At the BEEF-vdW level, neutral interstitial Mg (Mg_i) in rhombohedral MgAg3Ga3 [R-3, no. 148] (28-atom cell) shows a density of states within about 0.4 eV of the Fermi energy of 0.257 states/eV per atom.
At the HSE06 level, a hexagonal Y6GaSn2(10-10) slab [P-62m, no. 189] (14.2 Å film) shows an E_vac − E_F of 2.88 eV.
At the r²SCAN+D4+SOC level, monoclinic Hg3Se2Te [Cc, no. 9] (remark: doubtful: it includes the strain energy of another functional's geometry) shows a formation energy per atom of -0.24 eV per atom.
According to r2SCAN, the (110) surface of Ti3NSe [Cmcm] (12.2 Å film) has a mean nearest-neighbour distance of 2.142 Å, a height difference between the highest and lowest nuclei in the film of 11.53 Å and a minimum interatomic distance of 1.970 Å.
According to HSE06, a tetragonal HfAsP(100) slab [P4/nmm, no. 129] (14.3 Å film) has a calculated band gap of 0.00 eV.
At the HSE06 level, Nb12Al13Co [Cm] (close pair) (remark: doubtful: it includes the strain energy of another functional's geometry) shows an energy of the pair relative to the two isolated defects of 1.277 eV.
According to PET-OMat-S (machine-learned potential), a neutral Tl vacancy defect (Vac_Tl) (9-fold site) in orthorhombic Tl3FeCl5 [Fmmm, no. 69] (36-atom cell, from the pure elements) has a formation energy of 0.68 eV.
At the HSE06 level, the (100) surface of EuPdGe3 [I4mm] (6.6 Å film) (remark: doubtful: it includes the strain energy of another functional's geometry) shows a surface energy γ of 0.79 J m⁻².
According to r2SCAN, orthorhombic Ir4SnPb3 [Imm2, no. 44] has a formation energy per atom of 0.07 eV per atom.
According to LDA, a 2D slab of monoclinic PtSSe [C2/m, no. 12] (1 layer) has a calculated smallest direct gap of 1.546 eV.
At the optPBE-vdW level, a tetragonal Hf2WSi2(100) slab [P4/mbm, no. 127] (13.2 Å film) shows a density of states within about 0.2 eV of the Fermi energy of 0.645 states/eV per atom.
According to r2SCAN, tetragonal ScHfZr2 [P4/mmm, no. 123] has a density of states within about 0.4 eV of the Fermi energy of 1.354 states/eV per atom.
At the MACE-MPA-0+D3(BJ) (machine-learned potential) level, tetragonal NaZnHgGaO4 [I-4, no. 82] shows a bulk modulus B_0 of 91 GPa.
At the HSE06 level, rhombohedral CoNi [R-3m, no. 166] (remark: doubtful: it includes the strain energy of another functional's geometry) shows a formation energy per atom of -0.01 eV per atom.
At the GW (G0W0@r²SCAN) level, rhombohedral KBiSe2 [R3m, no. 160] shows a calculated smallest direct gap of 2.189 eV. As measured, KBiSe2 (alloy, Fm-3m) has a band gap of 0.84 eV (diffuse reflectance).
At the PBEsol level, a Zn substitutional on Ge (Zn_Ge) (site 1 of 3) in trigonal HfCo6Ge4Si2 [P312, no. 149] (1 in 12) (remark: doubtful: the cells may differ in a second way, such as a distortion that only some of them made, so their differences needn't come from the stated change) shows a density of states within about 0.4 eV of the Fermi energy of 0.694 states/eV per atom.